Relaxed structures from a DFT study of interstitial Ni in YOF (R-3m)

They can include metastable forms and reference structures, such as a clean host or a free molecule. Learned potentials proposed many of the starting structures, and made any amorphous part.

A periodic cell (F44NiO44Y44, charge -1, atomic moments summing to 0.9 μB), relaxed in r2SCAN:
133
Lattice="-1.8981 -1.0959 12.5995 -11.3886 2.1917 -6.2998 3.7962 -10.9587 -6.2998" pbc="T T T"
O -7.578 -8.761 -10.293
O -5.688 -7.669 -8.576
O -7.587 -4.386 -8.589
Y -7.58 -8.765 -8.025
Y -3.783 -8.779 -8.025
Y -5.683 -5.478 -8.018
F -1.903 -9.844 -6.966
F -7.587 -6.574 -6.984
F -3.785 -6.573 -6.983
F -9.486 -3.294 -6.991
F -7.581 -8.763 -5.616
F -3.799 -8.765 -5.607
F 0.015 -8.764 -5.602
F -9.489 -5.483 -5.625
F -5.693 -5.483 -5.616
F -1.857 -5.515 -5.648
F -7.61 -2.193 -5.63
F -9.494 1.117 -5.613
Y -5.689 -9.856 -4.557
Y -1.895 -9.862 -4.569
Y -7.585 -6.562 -4.563
Y -3.793 -6.578 -4.562
Y 0.024 -6.594 -4.562
Y -9.476 -3.291 -4.57
Y -7.617 0.021 -4.567
Y 1.912 -9.86 -4.548
Y -5.65 -3.247 -4.539
O -5.795 -1.031 -4.056
O -5.696 -7.672 -4.005
O -1.883 -7.669 -4.011
O 1.916 -7.675 -4.002
O -7.604 -4.39 -4.015
O -3.753 -4.431 -4.05
O -9.496 -1.1 -4.006
Ni -3.385 -2.418 -3.141
O -5.689 -9.861 -2.286
O -1.892 -9.859 -2.292
O 1.909 -9.861 -2.278
O -7.583 -6.586 -2.291
O -3.798 -6.605 -2.288
O 0.009 -6.584 -2.292
O -9.493 -3.283 -2.297
O -1.832 -3.319 -2.261
O -11.375 0.006 -2.287
O -7.594 0.006 -2.28
O -5.785 -3.354 -2.235
O -3.775 0.121 -2.23
Y -5.618 -1.133 -1.767
Y -9.474 -7.662 -1.734
Y -5.691 -7.678 -1.73
Y -1.895 -7.673 -1.739
Y 1.906 -7.671 -1.728
Y -7.615 -4.396 -1.729
Y -3.82 -4.414 -1.67
Y 0.014 -4.386 -1.734
Y -9.465 -1.094 -1.733
Y -1.875 -1.048 -1.669
F -7.58 -8.762 -0.671
F -3.79 -8.764 -0.685
F 0.005 -8.766 -0.689
F -9.49 -5.487 -0.672
F -5.705 -5.515 -0.653
F -1.885 -5.506 -0.67
F -7.604 -2.187 -0.668
F 0.033 -2.181 -0.664
F -9.488 1.097 -0.674
F -3.8 -2.188 -0.529
F 0.011 -10.951 0.681
F -9.466 -7.665 0.704
F -5.687 -7.678 0.698
F -1.89 -7.676 0.681
F -7.59 -4.389 0.697
F -3.787 -4.41 0.723
F 0.008 -4.383 0.682
F -9.483 -1.09 0.693
F -5.706 -1.077 0.71
F -1.868 -1.076 0.725
Y -3.782 -8.778 1.734
Y 0.001 -8.775 1.734
Y -9.475 -5.48 1.744
Y -5.686 -5.485 1.742
Y -1.881 -5.487 1.731
Y -11.353 -2.195 1.738
Y -7.58 -2.183 1.726
Y 0.017 -2.19 1.741
Y -7.579 -8.76 1.751
Y -3.791 -2.185 1.756
O 1.905 -9.855 2.289
O -5.69 -9.847 2.303
O -1.892 -9.847 2.288
O -7.582 -6.573 2.305
O -3.783 -6.581 2.288
O 0.01 -6.578 2.283
O -9.473 -3.29 2.294
O -5.69 -3.288 2.283
O -1.881 -3.287 2.29
O -11.374 -0.004 2.294
O -7.593 0.007 2.298
O -3.788 0.008 2.303
O -3.797 -8.761 4.009
O 0.025 -8.757 4.004
O -5.682 -5.482 4.011
O -1.879 -5.482 3.999
O -11.374 -2.187 4.01
O -7.588 -2.185 4.005
O -3.782 -2.189 4.025
Y -3.784 -6.586 4.545
Y -1.871 -3.286 4.55
Y -1.889 -9.828 4.572
Y 0.015 -6.575 4.557
Y -9.479 -3.287 4.573
Y -5.695 -3.282 4.553
Y -11.38 0.005 4.566
Y -7.584 0.005 4.573
Y -3.794 0.004 4.579
F -1.872 -7.657 5.616
F -7.605 -4.391 5.595
F -3.753 -4.403 5.564
F 0.022 -4.391 5.61
F -9.49 -1.089 5.61
F -5.692 -1.07 5.599
F -1.884 -1.095 5.613
F 0.039 -10.92 5.651
F -5.686 -3.29 6.836
F 0.028 -6.582 6.981
F -1.838 -3.297 6.951
F -7.596 0.023 6.973
Y -3.683 -4.443 7.899
Y -1.884 -1.087 8.037
Y -5.701 -1.146 8.059
O -3.725 -2.196 8.548
O -1.836 -5.509 8.574
O -1.864 -1.07 10.312

A periodic cell (F22NiO22Y22), relaxed in r2SCAN with forces of up to 0.24 eV/Å left:
67
Lattice="7.5924 -6.5752 0 -7.5924 -2.1917 6.2998 -1.8981 -7.6711 -6.2998" pbc="T T T"
F -0.023 -8.781 -5.662
Y 3.789 -13.172 -4.574
Y -1.876 -9.869 -4.571
Y 1.933 -9.836 -4.594
O 1.809 -7.621 -4.062
O 3.789 -11.034 -4.042
O 0.041 -10.936 -4.002
O -1.895 -7.683 -4.021
Ni 3.808 -8.749 -2.704
O 0.014 -13.132 -2.304
O -5.678 -9.88 -2.264
O -1.883 -9.871 -2.308
O 1.999 -9.791 -2.307
O 5.575 -9.783 -2.315
O 3.792 -6.725 -2.289
O -3.8 -6.641 -2.297
O -0.073 -6.523 -2.304
Y -3.783 -10.97 -1.757
Y -0.049 -4.346 -1.762
Y 3.789 -11.082 -1.669
Y 0.034 -10.943 -1.75
Y -5.704 -7.698 -1.734
Y -1.914 -7.691 -1.745
Y 1.768 -7.593 -1.69
Y 5.826 -7.592 -1.686
F -5.7 -12.104 -0.705
F 1.896 -12.052 -0.728
F -1.867 -12.04 -0.711
F -3.788 -8.78 -0.68
F -0.009 -8.768 -0.71
F -7.57 -8.746 -0.683
F 1.874 -5.454 -0.733
F -1.896 -5.44 -0.697
F 0 -2.203 -0.72
F 3.772 -8.838 -0.457
F -1.912 -14.247 0.642
F -3.8 -10.975 0.584
F 0.044 -10.956 0.649
F -1.887 -7.626 0.644
F 5.743 -7.657 0.675
F -5.695 -7.624 0.668
F 1.855 -7.614 0.677
F -3.804 -4.503 0.725
F 0.02 -4.373 0.679
F 3.779 -4.428 0.66
Y -1.94 -12.017 1.698
Y -3.799 -8.813 1.711
Y 3.808 -8.778 1.743
Y -7.632 -8.739 1.708
Y 0.037 -8.747 1.724
Y -5.702 -5.494 1.742
Y -1.901 -5.502 1.743
Y 1.91 -5.463 1.734
O -1.812 -9.804 2.234
O 1.921 -9.867 2.282
O -3.794 -6.64 2.33
O 0.004 -6.551 2.295
O 3.788 -6.597 2.291
O -7.639 -6.539 2.293
O -1.888 -3.295 2.275
O 0.078 -8.725 4.005
O -5.701 -5.488 3.992
O -1.903 -5.486 4.006
Y -3.805 -6.603 4.557
Y 0.023 -6.542 4.558
Y -5.658 -3.297 4.561
F -1.902 -7.666 5.582

A periodic cell (F22NiO22Y22), relaxed in r2SCAN with forces of up to 0.18 eV/Å left:
67
Lattice="7.5924 -6.5752 0 -7.5924 -2.1917 6.2998 -1.8981 -7.6711 -6.2998" pbc="T T T"
F -0.001 -8.763 -5.651
Y 3.787 -13.19 -4.593
Y -1.864 -9.898 -4.637
Y 1.905 -9.877 -4.599
O 0.062 -10.942 -4.064
O 3.796 -10.986 -4.049
O -1.904 -7.702 -4.042
O 1.884 -7.695 -4.03
O -0.018 -13.154 -2.31
O -5.696 -9.882 -2.333
O -1.889 -9.893 -2.305
O 1.904 -9.881 -2.317
O 5.684 -9.891 -2.318
O -3.813 -6.604 -2.332
O -0.011 -6.591 -2.334
Y -0.004 -10.974 -1.766
Y 3.78 -10.981 -1.792
Y -5.714 -7.685 -1.774
Y -1.906 -7.713 -1.797
Y 1.892 -7.696 -1.761
Y 5.687 -7.698 -1.774
Y -0.01 -4.407 -1.792
Y -3.835 -10.974 -1.685
F -5.734 -12.06 -0.702
F 1.896 -12.08 -0.712
F -7.6 -8.796 -0.73
F -3.807 -8.786 -0.713
F 0.003 -8.759 -0.721
F 3.791 -8.785 -0.712
F -1.944 -5.53 -0.744
F 1.924 -5.538 -0.74
F -0.005 -2.147 -0.748
F -1.906 -12.074 -0.611
F 0.03 -4.366 0.451
F -5.727 -7.712 0.635
F -1.915 -7.721 0.65
F 3.808 -4.409 0.631
F -1.911 -14.3 0.664
F -3.817 -10.964 0.672
F 0.016 -10.933 0.653
F 1.889 -7.699 0.676
F 5.683 -7.749 0.689
F -3.821 -4.389 0.654
Y -2.06 -5.595 1.561
Y -1.907 -12.071 1.706
Y -7.599 -8.796 1.702
Y -3.825 -8.812 1.708
Y 0.004 -8.761 1.709
Y 3.811 -8.794 1.719
Y -5.741 -5.496 1.693
Y 1.913 -5.469 1.661
O -7.613 -6.589 2.224
O -3.877 -6.633 2.242
O -1.897 -9.886 2.257
O 1.895 -9.877 2.263
O 3.788 -6.602 2.258
O -0.019 -6.501 2.269
O -1.824 -3.389 2.298
Ni -0.346 -4.622 2.965
O -3.796 -8.804 3.966
O -0.008 -8.777 3.952
O -1.965 -5.55 4.041
O -5.716 -5.499 3.969
Y -3.824 -6.615 4.535
Y -5.706 -3.309 4.524
Y -0.016 -6.638 4.623
F -1.902 -7.766 5.615

A periodic cell (F22NiO22Y22), relaxed in r2SCAN with forces of up to 0.24 eV/Å left:
67
Lattice="7.5924 -6.5752 0 -7.5924 -2.1917 6.2998 -1.8981 -7.6711 -6.2998" pbc="T T T"
F -0.027 -8.795 -5.592
Y 1.887 -9.853 -4.564
Y -1.925 -9.841 -4.567
Y 3.732 -13.172 -4.52
O 3.769 -10.967 -3.99
O -0.014 -10.935 -4.009
O -1.929 -7.656 -3.996
O 1.885 -7.675 -4.013
O -0.049 -13.179 -2.282
O -5.651 -9.914 -2.259
O -1.913 -9.865 -2.305
O 1.885 -9.866 -2.285
O 5.679 -9.856 -2.288
O -3.841 -6.596 -2.286
O -0.009 -6.579 -2.265
Y -3.801 -10.952 -1.738
Y -0.013 -10.974 -1.749
Y 3.775 -10.963 -1.725
Y -5.722 -7.708 -1.66
Y -1.921 -7.675 -1.731
Y 1.894 -7.68 -1.745
Y 5.706 -7.652 -1.75
Y -0.024 -4.378 -1.749
F -5.716 -12.08 -0.651
F 1.866 -12.059 -0.683
F -1.927 -12.029 -0.655
F -3.801 -8.779 -0.669
F -0.047 -8.801 -0.722
F 3.828 -8.771 -0.701
F -1.916 -5.491 -0.698
F 1.886 -5.451 -0.704
F -0.032 -2.113 -0.72
F -7.584 -8.775 -0.501
F 1.873 -7.699 0.548
F -0.024 -4.309 0.627
F -1.974 -14.232 0.718
F -3.805 -10.96 0.708
F -0.03 -10.975 0.675
F -5.672 -7.667 0.717
F -1.93 -7.689 0.667
F 5.662 -7.646 0.718
F -3.803 -4.407 0.653
F 3.802 -4.409 0.689
Y -0.013 -8.785 1.637
Y 1.855 -5.392 1.615
Y -3.803 -8.766 1.741
Y 3.767 -8.796 1.728
Y -5.713 -5.495 1.729
Y -1.92 -5.474 1.723
Y -1.924 -12.054 1.76
Y -7.611 -8.779 1.762
O 1.903 -9.921 2.245
O -0.041 -6.53 2.216
O -1.895 -9.855 2.312
O -7.623 -6.586 2.287
O -3.804 -6.577 2.295
O 3.66 -6.629 2.317
O -1.907 -3.295 2.279
Ni 1.602 -7.379 3.199
O 0.109 -8.661 3.949
O -3.806 -8.767 4.008
O -5.72 -5.485 4.005
O -1.952 -5.46 4.017
Y -3.834 -6.567 4.548
Y -5.673 -3.276 4.568
Y -0.126 -6.491 4.709
F -1.916 -7.699 5.61

A periodic cell (F44NiO44Y44, charge +1, atomic moments summing to 1 μB), relaxed in r2SCAN:
133
Lattice="-1.8981 -1.0959 12.5995 -11.3886 2.1917 -6.2998 3.7962 -10.9587 -6.2998" pbc="T T T"
O -7.595 -8.765 -10.314
O -5.692 -7.672 -8.589
O -7.59 -4.385 -8.601
Y -7.576 -8.767 -8.037
Y -3.803 -8.772 -8.025
Y -5.696 -5.482 -8.038
F -1.896 -9.863 -6.96
F -7.593 -6.575 -6.989
F -3.779 -6.589 -6.993
F -9.49 -3.285 -6.991
F -7.585 -8.765 -5.613
F -3.791 -8.772 -5.607
F -0.002 -8.765 -5.643
F -9.454 -5.455 -5.598
F -5.685 -5.492 -5.618
F -1.897 -5.502 -5.605
F -7.592 -2.193 -5.611
F -9.49 1.096 -5.613
Y -5.697 -9.857 -4.567
Y -1.899 -9.864 -4.566
Y 1.904 -9.856 -4.577
Y -7.578 -6.573 -4.567
Y -3.798 -6.58 -4.567
Y 0.011 -6.57 -4.576
Y -9.476 -3.272 -4.562
Y -5.699 -3.307 -4.563
Y -7.609 -0.009 -4.557
O -5.687 -7.674 -4.005
O -1.891 -7.707 -3.987
O 1.894 -7.673 -4.017
O -7.584 -4.386 -4.001
O -3.795 -4.4 -4.003
O -9.494 -1.093 -4.001
O -5.707 -1.12 -3.993
O -5.705 -9.863 -2.291
O 1.915 -9.865 -2.307
O -7.594 -6.579 -2.291
O -3.798 -6.573 -2.289
O 0.012 -6.549 -2.309
O -9.483 -3.283 -2.284
O -5.694 -3.288 -2.283
O -1.901 -3.269 -2.3
O -11.382 0 -2.291
O -7.589 0.004 -2.286
O -3.805 0.039 -2.316
O -1.888 -9.87 -2.038
Y -9.489 -7.675 -1.736
Y -5.707 -7.664 -1.736
Y 1.914 -7.661 -1.745
Y -1.881 -7.569 -1.748
Y -7.591 -4.383 -1.734
Y -3.801 -4.37 -1.737
Y 0.003 -4.362 -1.74
Y -9.49 -1.096 -1.729
Y -5.706 -1.099 -1.727
Y -1.897 -1.089 -1.736
F -7.601 -8.769 -0.689
F 0.076 -8.705 -0.668
F -9.508 -5.491 -0.702
F -5.694 -5.48 -0.685
F -1.895 -5.432 -0.707
F -7.588 -2.187 -0.682
F -3.799 -2.167 -0.697
F -0.01 -2.176 -0.685
F -9.483 1.099 -0.681
F -3.814 -8.763 -0.629
Ni -1.9 -9.861 -0.004
F 0.02 -10.961 0.63
F -9.5 -7.673 0.678
F -5.718 -7.66 0.689
F -1.893 -7.566 0.665
F -7.601 -4.384 0.679
F -3.798 -4.371 0.684
F 0.005 -4.374 0.684
F -9.475 -1.083 0.7
F -5.697 -1.093 0.692
F -1.916 -1.08 0.69
Y -7.61 -8.766 1.734
Y 0.081 -8.702 1.743
Y -9.492 -5.478 1.726
Y -5.709 -5.469 1.732
Y -1.895 -5.454 1.738
Y -11.391 -2.19 1.731
Y -7.597 -2.201 1.727
Y -3.8 -2.198 1.724
Y 0.001 -2.188 1.735
Y -3.886 -8.711 1.761
O -1.91 -9.852 2.031
O -5.712 -9.859 2.304
O 1.908 -9.86 2.289
O -7.599 -6.574 2.288
O -3.809 -6.555 2.303
O 0.015 -6.549 2.302
O -9.498 -3.29 2.281
O -5.698 -3.287 2.289
O -1.896 -3.276 2.288
O -11.388 0.005 2.288
O -7.563 0.014 2.317
O -3.823 0.019 2.303
O -3.77 -8.784 3.995
O -0.031 -8.779 3.98
O -5.697 -5.489 4.009
O -1.895 -5.478 4.008
O -11.398 -2.188 3.998
O -7.607 -2.216 3.995
O -3.784 -2.211 3.994
Y -3.707 -0.054 4.537
Y -1.898 -9.859 4.564
Y -3.793 -6.567 4.573
Y 0.004 -6.564 4.57
Y -9.506 -3.302 4.559
Y -5.698 -3.311 4.559
Y -1.885 -3.295 4.565
Y -7.675 -0.063 4.553
Y -11.404 0 4.565
F -0.007 -10.952 5.603
F -1.896 -7.672 5.606
F -7.598 -4.391 5.612
F -3.796 -4.395 5.613
F 0.008 -4.381 5.617
F -5.698 -1.196 5.632
F -9.528 -1.119 5.595
F -1.876 -1.105 5.607
F -0.006 -6.577 6.979
F -5.698 -3.332 7.003
F -1.9 -3.284 6.981
F -7.67 -0.063 6.964
Y -3.793 -4.394 8.034
Y -5.712 -1.194 8.044
Y -1.886 -1.101 8.033
O -1.9 -5.477 8.58
O -3.796 -2.192 8.586
O -1.906 -1.091 10.302

A periodic cell (F22NiO22Y22, charge +1, atomic moments summing to 1 μB), relaxed in r2SCAN with forces of up to 0.23 eV/Å left:
67
Lattice="7.5924 -6.5752 0 -7.5924 -2.1917 6.2998 -1.8981 -7.6711 -6.2998" pbc="T T T"
F -0.045 -8.81 -5.771
Y 1.989 -9.941 -4.629
Y 3.834 -13.16 -4.541
O 3.835 -10.975 -4
O 0.048 -10.895 -4.001
O -1.786 -7.682 -3.988
O 1.645 -7.819 -3.949
Ni -0.148 -8.844 -3.284
O 0.018 -13.145 -2.284
O -5.663 -9.864 -2.283
O -1.739 -9.782 -2.335
O 5.689 -9.847 -2.3
O -3.769 -6.565 -2.283
O 1.919 -9.891 -2.223
O -0.002 -6.52 -2.237
Y -3.753 -10.937 -1.75
Y 3.819 -10.943 -1.711
Y -5.666 -7.679 -1.731
Y 1.894 -7.659 -1.65
Y 5.687 -7.654 -1.746
Y 0.016 -4.362 -1.735
Y 0.054 -11.027 -1.631
Y -1.912 -7.59 -1.63
F -5.613 -12.062 -0.683
F -1.909 -12 -0.673
F -3.752 -8.786 -0.699
F -7.562 -8.714 -0.685
F 3.828 -8.741 -0.652
F 1.931 -5.452 -0.664
F -0.062 -2.21 -0.727
F 1.925 -12.113 -0.631
F 0.02 -8.721 -0.569
F -1.896 -5.436 -0.64
F -1.901 -14.229 0.67
F 0.017 -10.956 0.703
F -5.645 -7.733 0.736
F -1.937 -7.654 0.725
F 1.941 -7.63 0.725
F 5.72 -7.64 0.702
F -3.785 -4.368 0.712
F 0.03 -4.384 0.691
F 3.833 -4.412 0.702
F -3.811 -10.909 0.751
Y -0.062 -2.245 1.585
Y 3.796 -8.753 1.746
Y -7.598 -8.645 1.672
Y -1.888 -12.023 1.752
Y -3.798 -8.763 1.754
Y 0.017 -8.746 1.765
Y -5.658 -5.451 1.757
Y -1.893 -5.483 1.759
Y 1.923 -5.463 1.754
O -1.89 -9.832 2.299
O 1.909 -9.843 2.284
O -3.784 -6.576 2.314
O 0.016 -6.559 2.298
O 3.828 -6.562 2.319
O -7.574 -6.526 2.289
O -1.879 -3.276 2.306
O -3.847 -8.791 3.97
O 0.016 -8.755 4.035
O -5.672 -5.458 4.026
O -1.877 -5.46 4.012
Y -3.786 -6.57 4.571
Y 0.001 -6.571 4.563
Y -5.669 -3.269 4.562
F -1.913 -7.675 5.595

A periodic cell (F44NiO44Y44, charge -2), relaxed in r2SCAN with forces of up to 0.11 eV/Å left:
133
Lattice="-1.8981 -1.0959 12.5995 -11.3886 2.1917 -6.2998 3.7962 -10.9587 -6.2998" pbc="T T T"
O -7.6 -8.779 -10.297
O -5.697 -7.732 -8.58
O -7.711 -4.501 -8.488
Y -7.593 -8.79 -8.024
Y -3.793 -8.783 -8.041
Y -5.724 -5.546 -7.96
F -1.896 -9.859 -6.998
F -3.787 -6.629 -6.961
F -9.524 -3.292 -6.958
F -7.598 -6.649 -6.933
F -7.583 -8.79 -5.588
F -3.792 -8.782 -5.619
F -0.003 -8.775 -5.637
F -9.486 -5.499 -5.597
F -5.685 -5.522 -5.574
F -1.898 -5.486 -5.624
F -7.602 -2.182 -5.587
F -9.506 1.082 -5.602
Y -1.904 -9.887 -4.566
Y 1.908 -9.841 -4.555
Y -7.58 -6.594 -4.555
Y -3.779 -6.592 -4.569
Y 0.018 -6.585 -4.573
Y -9.475 -3.283 -4.585
Y -7.586 -0.014 -4.578
Y -5.688 -3.282 -4.546
O -5.677 -7.683 -4.004
O -1.892 -7.679 -4.023
O 1.87 -7.687 -4.007
O -7.584 -4.392 -4.019
O -3.786 -4.39 -4.008
O -9.488 -1.098 -3.997
O -5.686 -1.096 -3.994
O 1.906 -9.887 -2.28
O -5.7 -9.849 -2.281
O -1.867 -9.848 -2.293
O -7.579 -6.579 -2.285
O -3.776 -6.581 -2.301
O -0.01 -6.574 -2.299
O -9.484 -3.288 -2.297
O -5.679 -3.291 -2.272
O -1.888 -3.286 -2.289
O -11.382 -0.01 -2.278
O -7.588 -0.007 -2.292
O -3.79 -0.005 -2.282
Y -9.478 -7.672 -1.705
Y -5.686 -7.679 -1.742
Y -1.88 -7.67 -1.749
Y 1.859 -7.696 -1.726
Y -7.593 -4.379 -1.746
Y -3.768 -4.388 -1.74
Y 0.035 -4.384 -1.737
Y -9.479 -1.102 -1.71
Y -5.698 -1.099 -1.707
Y -1.887 -1.101 -1.728
F -7.583 -8.769 -0.675
F -0.008 -8.784 -0.663
F -3.763 -8.738 -0.678
F -9.503 -5.491 -0.706
F -5.643 -5.502 -0.728
F -1.867 -5.496 -0.695
F -7.59 -2.176 -0.699
F -3.775 -2.194 -0.69
F -0.005 -2.198 -0.669
F -9.484 1.091 -0.68
F -7.569 -4.4 0.511
F -3.715 -4.409 0.64
F 0.037 -10.952 0.716
F -9.501 -7.693 0.678
F -5.645 -7.705 0.653
F -1.863 -7.681 0.682
F 0.003 -4.38 0.696
F -9.503 -1.061 0.668
F -5.672 -1.068 0.667
F -1.87 -1.083 0.674
Y -5.604 -5.502 1.64
Y -7.59 -8.789 1.737
Y -3.78 -8.782 1.738
Y 0.015 -8.769 1.746
Y -1.865 -5.487 1.737
Y -11.436 -2.163 1.732
Y -3.753 -2.164 1.731
Y 0.01 -2.194 1.75
Y -9.468 1.064 1.74
Y -9.42 -5.419 1.787
Y -7.594 -2.33 1.821
O -7.548 -6.69 2.247
O -5.535 -3.252 2.203
O -9.653 -3.2 2.209
O -5.679 -9.877 2.285
O -1.88 -9.87 2.294
O 1.911 -9.862 2.315
O -3.729 -6.607 2.273
O 0.022 -6.582 2.294
O -1.871 -3.297 2.293
O -11.391 0.017 2.31
O -7.584 0.022 2.296
O -3.783 0.02 2.288
Ni -7.299 -4.715 3.178
O -3.791 -8.785 4.001
O 0.004 -8.776 4.011
O -1.877 -5.481 4.009
O -11.407 -2.182 4.02
O -3.751 -2.166 4.011
O -5.603 -5.556 4.052
O -7.57 -2.008 4.111
Y -9.357 -3.358 4.488
Y -1.896 -9.87 4.567
Y -3.776 -6.586 4.564
Y 0.015 -6.578 4.58
Y -5.73 -3.278 4.562
Y -1.902 -3.289 4.565
Y -11.37 -0.028 4.578
Y -3.786 -0.01 4.566
Y -7.583 0.056 4.576
F -0.004 -10.959 5.609
F -1.899 -7.695 5.601
F -3.763 -4.379 5.631
F -0.004 -4.382 5.61
F -1.88 -1.094 5.64
F -9.51 -1.063 5.65
F -5.637 -1.053 5.659
F -7.582 -4.397 5.795
F -0.046 -6.59 6.953
F -5.665 -3.27 7.019
F -1.917 -3.261 6.985
F -7.574 0.005 7
Y -3.794 -4.385 8.031
Y -5.686 -1.102 8.039
Y -1.883 -1.088 8.059
O -1.922 -5.489 8.587
O -3.784 -2.187 8.607
O -1.895 -1.097 10.332

A periodic cell (F22NiO22Y22, charge +1, atomic moments summing to 1 μB), relaxed in r2SCAN with forces of up to 0.11 eV/Å left:
67
Lattice="7.5924 -6.5752 0 -7.5924 -2.1917 6.2998 -1.8981 -7.6711 -6.2998" pbc="T T T"
F -0.083 -8.813 -5.655
Y 3.786 -13.168 -4.568
Y 1.892 -9.959 -4.561
Y -1.905 -9.867 -4.569
O -0.005 -10.977 -4.005
O 3.788 -10.972 -4.003
O -1.914 -7.671 -3.996
O 0.004 -13.142 -2.3
O -1.887 -9.868 -2.308
O 5.678 -9.857 -2.301
O 1.901 -9.802 -2.324
O -3.797 -6.562 -2.299
O 0.032 -6.596 -2.319
O -5.689 -9.878 -1.993
Y -3.712 -11.012 -1.744
Y 0.005 -10.946 -1.735
Y 3.804 -10.947 -1.739
Y -1.896 -7.672 -1.735
Y 1.887 -7.667 -1.717
Y 5.683 -7.678 -1.734
Y -5.693 -7.58 -1.741
Y -0.013 -4.387 -1.735
F -1.851 -12.065 -0.695
F 1.897 -11.982 -0.726
F -0.015 -8.769 -0.687
F -1.884 -5.485 -0.71
F 1.883 -5.462 -0.686
F -0.04 -2.227 -0.707
F -5.707 -12.177 -0.648
F 3.797 -8.771 -0.645
F -7.649 -8.731 -0.642
F -3.715 -8.723 -0.648
Ni -5.696 -9.866 0.003
F -3.746 -10.997 0.639
F 1.892 -7.672 0.64
F -5.686 -7.556 0.647
F -1.95 -14.24 0.694
F 0.025 -10.947 0.706
F 5.704 -7.673 0.682
F -1.861 -7.64 0.705
F 3.792 -4.463 0.724
F -3.786 -4.405 0.681
F -0.021 -4.382 0.706
Y -1.904 -12.047 1.734
Y 0.009 -8.764 1.731
Y 3.802 -8.776 1.708
Y -7.682 -8.717 1.741
Y -3.72 -8.713 1.74
Y -5.692 -5.47 1.73
Y -1.89 -5.48 1.732
Y 1.885 -5.496 1.735
O -5.704 -9.853 1.998
O -1.89 -9.851 2.291
O 1.943 -9.832 2.313
O -7.613 -6.566 2.295
O -3.783 -6.564 2.31
O 0.012 -6.585 2.299
O 3.787 -6.643 2.321
O -1.936 -3.27 2.315
O -3.843 -8.801 3.984
O -0.012 -8.782 4.005
O -5.711 -5.494 3.986
O -1.882 -5.492 4.001
Y -3.802 -6.588 4.567
Y 0.001 -6.586 4.563
Y -5.774 -3.345 4.557
F -1.926 -7.686 5.59

A periodic cell (F22NiO22Y22, charge +3, net moment 1 μB), relaxed in HSE06:
67
Lattice="7.5924 -6.5752 0 -7.5924 -2.1917 6.2998 -1.8981 -7.6711 -6.2998" pbc="T T T"
F -0.027 -8.738 -5.627
F 1.995 -12.002 -5.529
Y 1.791 -9.834 -4.746
Y 3.78 -13.194 -4.548
Y -1.9 -9.864 -4.528
O 3.806 -10.513 -3.955
O -1.884 -7.658 -3.979
O 0.05 -10.904 -3.939
Ni 3.786 -8.757 -3.143
O -0.021 -13.134 -2.3
O -1.911 -9.864 -2.285
O -5.712 -9.842 -2.257
O 2.251 -9.611 -2.326
O 3.769 -7.001 -2.33
O -3.807 -6.482 -2.35
O -0.003 -6.541 -2.283
O 5.614 -9.824 -2.229
Y -3.812 -10.938 -1.772
Y -5.732 -7.652 -1.763
Y -1.906 -7.665 -1.766
Y -0.058 -10.975 -1.731
Y -0.013 -4.355 -1.732
Y 1.772 -7.578 -1.578
Y 3.845 -11.029 -1.524
Y 5.786 -7.682 -1.54
F -3.801 -8.623 -0.757
F -1.846 -12.068 -0.705
F 1.841 -11.922 -0.72
F 0.038 -8.823 -0.747
F -7.67 -8.74 -0.684
F 2.02 -5.457 -0.701
F 0.012 -2.202 -0.658
F -1.879 -5.527 -0.633
F 3.882 -8.818 -0.452
F -3.898 -10.889 0.465
F -5.729 -7.607 0.647
F -2.036 -14.251 0.716
F -1.857 -7.785 0.736
F 1.83 -7.64 0.72
F 0.062 -4.393 0.698
F -0.055 -10.884 0.762
F 5.767 -7.599 0.762
F -3.806 -4.508 0.771
Y -3.86 -8.677 1.538
Y -1.788 -12.129 1.594
Y -7.594 -8.777 1.747
Y 0.043 -8.732 1.745
Y 3.797 -8.77 1.786
Y -5.701 -5.467 1.78
Y -1.876 -5.481 1.777
Y 1.902 -5.458 1.773
O -5.627 -9.884 2.244
O -2.269 -10.096 2.342
O 1.896 -9.844 2.299
O -7.605 -6.592 2.297
O 0.006 -6.574 2.315
O 3.789 -6.575 2.296
O -1.895 -3.29 2.271
O -3.802 -6.65 2.363
O -0.066 -8.804 3.953
O -5.724 -5.475 3.993
O -1.907 -5.463 4.019
Y -0.019 -6.579 4.541
Y -5.708 -3.269 4.542
Y -3.795 -6.516 4.561
F -2.01 -7.706 5.544
F -3.884 -4.438 5.552
